Computed values

compound & symmetry & case & functional & remark & result & experiment \\
\hline
Li4Au2SiSn & R3m & neutral Sn vacancy, 32-atom cell, from the pure elements & MACE-MPA-0 (machine-learned potential) & - & formation energy 1.1 eV & - \\
GeSi$_{2}$N$_{4}$(010) slab & No. 11 & film 5.9 angstroms in thickness & DFT (PBEsol) & - & calculated smallest direct gap 1.678 eV & - \\
nitrate of soda (NaNO$_{3}$) & No. 15 & Ge-for-N substitution, 1/6 substitution & r2SCAN meta-GGA & - & net spin moment of the cell 1 μB; largest spin moment on one atom 0.223 μB & - \\
NaLiTa$_{2}$O$_{6}$ & No. 146 & - & DFT (PBEsol) & - & elastic Debye temperature 496.4 K & - \\
SnSi$_{3}$ & No. 42 & - & revPBE & doubtful: it includes the strain energy of another functional's geometry & formation energy 0.2 eV per atom & - \\
zirconium(III) nitride (ZrN) & No. 71 & - & LAK & - & density of states within about 0.4 eV of the Fermi level 0.323 states/eV per atom & - \\
Pb$_{2}$TiVO$_{6}$ & No. 123 & As-for-O substitution (site 1 of 5), 16.7% As doping & DFT-LDA & - & lattice constant a 3.786 Å; lattice constant c 9.748 Å; mean distance from the doped site to its 2 nearest neighbours 2.634 Å; change in volume per atom 22.12 % & - \\
Li$_{4}$SSe(11$\bar{2}$0) slab & No. 166 & film 6.2 angstroms in thickness & revTPSS & - & electron affinity 2.0 eV & - \\
InGaPAs & P3m1 & (11-20) surface, 6.1 Å film & PW91 & - & ionization potential 5.3 eV & - \\
antimony(III) sulfide (Sb$_{2}$S$_{3}$) & No. 166 & - & HSE06@PBE & - & calculated smallest direct gap 0.544 eV & Sb2S3 (Pnma): smallest direct gap 1.72 eV (single crystal, direct, optical absorption) \\
nadorite (PbSbO$_{2}$Cl) & - & (100) face, film 8.5 angstroms in thickness & HSE06 hybrid DFT & - & ionization potential 6.4 eV & - \\
PtCuAl$_{2}$ & No. 123 & - & DFT (PBEsol) & - & bulk modulus 168 GPa & - \\
zirconium orthogermanate (ZrGeO$_{4}$) & No. 119 & (100) face, film 7.7 angstroms in thickness & HSEsol & - & calculated band gap 4.3 eV & - \\
VFe & No. 166 & - & DFT (PBEsol) & - & volume 11 Å³ per atom & VFe (Pm-3m): volume 12.32 Å³/atom (diffraction) \\
NbW$_{3}$S$_{8}$ & No. 187 & P-for-S substitution (site 3 of 4), 1/24 substitution & PBE+D3(BJ) & doubtful & density of states within about 0.4 eV of the Fermi level 0.261 states/eV per atom & - \\
Pt$_{3}$PdGe$_{2}$Si$_{2}$ & No. 6 & neutral Ge-site vacancy (next to 1 Pd, 5 Pt and 2 Si), periodic cell with 32 atoms & DFT (PBEsol) & - & density of states within about 0.4 eV of the Fermi level 0.251 states/eV per atom & - \\
In$_{2}$AlN$_{3}$ & No. 36 & - & HSEsol & - & calculated band gap 1.5 eV & - \\
CdZnS$_{2}$(11$\bar{2}$0) slab & No. 156 & film 5.9 angstroms in thickness & rev-vdW-DF2 & - & ionization potential 6.3 eV & - \\
Ga$_{3}$As$_{2}$Sb & No. 9 & - & DFT (PBEsol) & - & volume 25 Å³ per atom & - \\
Janus SnSSe & - & 2D form, 3-layer slab & HSE06@PBE & - & calculated smallest direct gap 1.693 eV & - \\
Ca$_{2}$Si$_{2}$P$_{3}$Br$_{3}$ & No. 8 & - & PET-OMat-S (machine-learned potential) & - & formation energy -0.7 eV per atom & - \\
palladium monoselenide (PdSe) & No. 194 & (11$\bar{2}$0) face, film 7.6 angstroms in thickness & DFT-LDA & - & work function 5.3 eV & - \\
Co2Pt3Ni & C2/m & (100) surface, 13.1 Å film & DFT (PBEsol) & - & density of states within about 0.2 eV of the Fermi level 1.248 states/eV per atom; spin polarisation near the Fermi level -65.65 %; largest spin moment on one atom 1.965 μB & - \\
lanthanum orthoniobate (LaNbO$_{4}$) & No. 88 & (001) face, film 14.7 angstroms in thickness & DFT (PBE) & - & surface energy 0.6 J/m² & - \\
WMnCo$_{2}$P$_{2}$(100) slab & No. 31 & film 5.3 angstroms in thickness & DFT (PBEsol) & - & mean distance to the nearest neighbour 2.247 Å; distance between the film's outermost nuclei 3.838 Å; shortest distance between two atoms 2.133 Å & - \\
monoclinic ordered In$_{0.2}$Al$_{0.2}$Ga$_{0.6}$Sb & Pm & - & r2SCAN meta-GGA & doubtful: it includes the strain energy of another functional's geometry & formation energy -0.2 eV per atom & - \\
Sn2Ta2O7 & Fd-3m & - & DFT-LDA & doubtful: it includes the strain energy of another functional's geometry & formation energy -2.5 eV per atom & - \\
CaSrF$_{4}$(11$\bar{2}$0) slab & No. 166 & film 7.9 angstroms in thickness & RPBE+D3 & doubtful: it includes the strain energy of another functional's geometry & surface energy 0.6 J/m² & - \\
chalcopyrite cadmium germanium diarsenide & - & Sn-for-Ge substitution, 1/8 substitution & HSE06@PBE & doubtful: a single step from semilocal orbitals may not be sound here & calculated gap between filled and empty levels 0.162 eV & - \\
Y$_{3}$TlZnAs$_{4}$ & No. 215 & - & PET-OMat-S (machine-learned potential) & - & formation energy -0.8 eV per atom & - \\
WSSe & R3m & - & MACE-MPA-0+D3(BJ) (machine-learned potential) & - & formation energy -0.8 eV per atom & - \\
T2-MgAl$_{2}$C$_{2}$(10$\bar{1}$1) slab & - & film 5.2 angstroms in thickness & r2SCAN meta-GGA & - & mean distance to the nearest neighbour 2.059 Å; distance between the film's outermost nuclei 3.875 Å; shortest distance between two atoms 1.952 Å & - \\